DFT results

LiNbO₃ (Pna2₁, no. 33), +2.4% (001) biaxial strain, out-of-plane dimension fixed; HSE06@PBE; theoretical VBM–CBM gap 4.93 eV; vs measured: unstrained LiNbO3 (R3c): band gap = 3.97 eV (optical absorption edge)
YBiV₂O₈ (I-4m2, no. 119), biaxially strained by +1.5% in the (110) plane; mBJ; theoretical VBM–CBM gap 3.30 eV; vs measured: unstrained Bi0.5Y0.5VO4 (alloy, I41/amd): band gap = 2.7 eV (diffuse reflectance onset)
TaN (P6₃/mmc, no. 194); AM05; V/N 10.6 Å³/atom; vs measured: TaN (P6/mmm): volume = 11.28 Å³/atom (diffraction)
NbRu (P4/mmm), +1% uniaxial strain along [110]; SevenNet-0 (machine-learned potential); lowest optical-branch frequency at the BZ center (negative for an imaginary mode) -28.24 1/cm
cubic perovskite BaTiO₃, +2% (111) biaxial strain, out-of-plane dimension fixed; rigid-ion Morse (force field); strain energy per atom 12.46 meV per atom; average in-plane stress (σ_xx + σ_yy)/2 (tensile > 0) 7.423 GPa
GeSi₂O₆ (C2, no. 5); GGA-PBEsol; V/N 13.1 Å³/atom
ZnGa₂Se₄, isolated sheet; GGA-PBE; IP 4.85 eV
In₃AlP₂As₂ (Cm, no. 8); GGA-PBEsol; shortest In nearest-neighbour distance 2.532 Å; distance from indium to the furthest atom in its first coordination sphere 2.657 Å
ZrTiO₄ (C2/m, no. 12), biaxially strained by +1.5% in the (010) plane; GGA-PBEsol; distance from oxygen to the furthest atom in its first coordination sphere 2.226 Å; lattice strain Δd/d_0 of the (010) planes -1.158 %
27R-SiC, +3% (0001) biaxial strain, out-of-plane dimension fixed; PET-MAD-S 1.6 (machine-learned potential); strain energy per atom 30.89 meV per atom; average in-plane stress (σ_xx + σ_yy)/2 (tensile > 0) 15.09 GPa
zinc-blende ZnS (F-43m), +0.8% uniaxial strain along [111]; GGA-PBEsol; lattice parameter a 5.366 Å; theoretical density 4.189 g/cm3; nearest-neighbor distance averaged over all atoms 2.322 Å; shortest Zn nearest-neighbour distance 2.322 Å; distance from zinc to the furthest atom in its first coordination sphere 2.328 Å; average strain perpendicular to the loading direction -0.195 %; vs measured: unstrained ZnS (F-43m): a = 5.41 Å (quoted from Landolt-Börnstein); unstrained ZnS (sphalerite, F-43m): density = 4.09 g/cm³
Ga₅Al₃N₈ (P3m1, no. 156), in the In₅Al₃N₈ lattice; GGA-PBE; hole effective mass m_h* harmonically averaged over directions 0.402 m₀
RuCoNiSi6 (P3m1), at 4.5 GPa; GGA-PBEsol; V/N 13.1 Å³/atom
HVO₂ (Cmcm, no. 63); r²SCAN; V/N 8.6 Å³/atom
alpha-Si₃N₄ (P31c, no. 159), biaxially strained by +1.6% in the (0001) plane; PBE0@PBE; theoretical E_g^dir 6.603 eV; vs measured: unstrained Si3N4 (P31c): optical gap = 5.6 eV (powder, diffuse reflectance edge)
Mg₃MnTe₄ (P-4m2, no. 115); PET-OMat-S (machine-learned potential); V/N 33.9 Å³/atom
CdZn₄Se₅ (I-4m2, no. 119), uniaxially strained by +0.8% along [110]; Stillinger-Weber (force field); V/N 23.8 Å³/atom
Sr6CN2Se (P4/mmm); PBEsol0; theoretical VBM–CBM gap 1.12 eV
GeSi₃O₈ (P-4m2, no. 115); r²SCAN; lattice parameter a 5.315 Å; c-axis lattice parameter 7.550 Å; theoretical density 2.218 g/cm3; nearest-neighbor distance averaged over all atoms 1.611 Å
Ge2SiN4 (I-42d), +1.5% uniaxial strain along [100]; revTPSS; theoretical VBM–CBM gap 2.33 eV
Ba2CaCl6 (I4/mmm); PET-MAD-S 1.6 (machine-learned potential) (remark: without LO-TO splitting); highest-frequency Γ mode without LO–TO splitting 346 1/cm
MgZnCu (Imma), +2.4% uniaxial strain along [100]; PBE+D3(BJ); theoretical VBM–CBM gap 0.00 eV
RbInS₂ (I-42d, no. 122); PET-OMAD-S (machine-learned potential); lowest optical-branch frequency at the BZ center (negative for an imaginary mode) 46.74 1/cm
Li₂HgI₄ (I-4, no. 82); PET-OMat-S+D3(BJ) (machine-learned potential); lowest optical-branch frequency at the BZ center (negative for an imaginary mode) 30.88 1/cm